[r²SCANh] RhSi [P21/c]: V/N = 13.0 Å³ per atom [measured: volume 13.04 Å³/atom (diffraction)]
[r²SCAN+D3] filled skutterudite CeFe4P12 [Im-3, #204]: V/N = 13.5 Å³ per atom
[optB86b-vdW] CuSCN [Pbca, #61]: V/N = 16.1 Å³ per atom [measured: volume 16.53 Å³/atom (diffraction)]
[RPBE] Mg2GeSe4 [Pnma, #62]: V/N = 25.6 Å³ per atom
[BLYP] TiOBr [Pmmn, #59] (remark: it relaxed far from the starting structure): V/N = 34.1 Å³ per atom [measured: volume 18.77 Å³/atom (diffraction)]
[optB86b-vdW] InI [Cmcm, #63]: V/N = 36.5 Å³ per atom [measured: volume 37.35 Å³/atom (diffraction)]
[HSE] Pb2Nb2O3(SeO3)4 [C2/c, #15]: V/N = 16.0 Å³ per atom [measured: volume 15.45 Å³/atom (293 K, diffraction)]
[revTPSS] Pb3O4 [P4_2/mbc, #135]: V/N = 18.9 Å³ per atom [measured: volume 18.20 Å³/atom (293 K, diffraction)]
[rVV10] cubic perovskite BaTiO3: V/N = 13.1 Å³ per atom [measured: volume 12.89 Å³/atom (diffraction)]
[r²SCANh] CsInCl3 [I4/m, #87]: V/N = 32.4 Å³ per atom
[HSE] LiGaSe2 [Pna21]: V/N = 23.5 Å³ per atom [measured: volume 22.98 Å³/atom (diffraction)]
[optB88-vdW] BaLa2In2S7 [Pbam, #55]: V/N = 24.8 Å³ per atom
[PBE+D3] cubic Laves phase ScCo2: V/N = 13.1 Å³ per atom [measured: volume 13.63 Å³/atom (diffraction)]
[r²SCAN+rVV10] SmPO4 [P2_1/c, #14]: V/N = 11.7 Å³ per atom [measured: volume 11.76 Å³/atom (diffraction)]
[vdW-DF2] Ce3Al [P63/mmc]: V/N = 29.7 Å³ per atom [measured: volume 29.27 Å³/atom (diffraction)]
[r²SCAN] Bi4Si3O12 [I-43d]: V/N = 14.4 Å³ per atom [measured: volume 14.32 Å³/atom (diffraction)]
[PBEsol, at 300 K with vibrations, on the crystal relaxed again in that] hcp Ho: V/N = 29.8 Å³ per atom [measured: volume 31.12 Å³/atom (diffraction)]
[BLYP] Tl4Ta2S11 [P-1, #2] (remark: it relaxed far from the starting structure): V/N = 32.8 Å³ per atom [measured: volume 25.74 Å³/atom (diffraction)]
[PBE+D3] BaHgS2 [Pmc2_1, #26]: V/N = 27.6 Å³ per atom [measured: volume 27.86 Å³/atom (296 K, diffraction)]
[rVV10] chalcopyrite AgFeSe2: V/N = 24.4 Å³ per atom
[r²SCANh] Cs2HgSe2 [Pbam, #55]: V/N = 41.7 Å³ per atom [measured: volume 39.83 Å³/atom (100 K, diffraction)]
[r²SCAN] Cs2MgGe3Se8 [P2_12_12_1, #19]: V/N = 32.7 Å³ per atom [measured: volume 30.95 Å³/atom (293 K, diffraction)]
[optB86b-vdW] Ba3GeS5 [Pnma]: V/N = 27.2 Å³ per atom [measured: volume 27.49 Å³/atom (296 K, diffraction)]
[revPBE+D3] ICl [P21/c]: V/N = 33.1 Å³ per atom [measured: volume 35.72 Å³/atom (diffraction)]